First-principles data

GeSi (P6₃mc) was studied in DFT-LDA, where its volume per atom equals 20.9 A^3/atom.
BaCa3Sn2Sb4 (C2) (at 4 GPa) was studied in SevenNet-l3i5 (machine-learned potential), where its volume per atom equals 28.8 A^3/atom.
Experiment gives C6H6O4 (P21) a volume of 9.73 Å³/atom (173 K, diffraction). C₆H₆O₄ (P2₁) was studied in HSE06+D3, where its volume per atom equals 9.5 A^3/atom.
Within PET-OMat-S (machine-learned potential), MgSSe₂Te₃Zn₅ (Pm) is found to have a volume per atom of 26.5 A^3/atom.
CoInNi₄ (Pm) was studied in DFT (PBEsol), where its volume per atom equals 11.9 A^3/atom.
Within DFT (PBEsol), LaO₃Y (R3̄) (R-3 order with 61% unlike pairs) is found to have a volume per atom of 15.7 A^3/atom.
Within HSE12s, RhSiTa₄ (I422) is found to have a volume per atom of 16.5 A^3/atom.
Within DFT (PBEsol), CuHfSn (Pnma) is found to have a volume per atom of 17.8 A^3/atom.
Within r2SCAN+D3(BJ), O₄Se₂V₃ (P3m1) (remark: doubtful) is found to have a volume per atom of 12.9 A^3/atom.
As₄HfNbTi₄Zr₂ (Amm2) was studied in r2SCAN meta-GGA, where its volume per atom equals 17.2 A^3/atom.
Measurements on SeSn (Fm-3m) find a volume of 27.27 Å³/atom (diffraction). SeSn (F4̄3m) was studied in DFT-LDA, where its volume per atom equals 35.7 A^3/atom.
In experiments on unstrained Al2O4Sr (P21), the volume is 13.71 Å³/atom (diffraction). Al₂O₄Sr (P2₁) (-1.5% biaxial strain in the (100) plane) was studied in MACE-MPA-0+D3(BJ) (machine-learned potential), where its volume per atom equals 13.6 A^3/atom.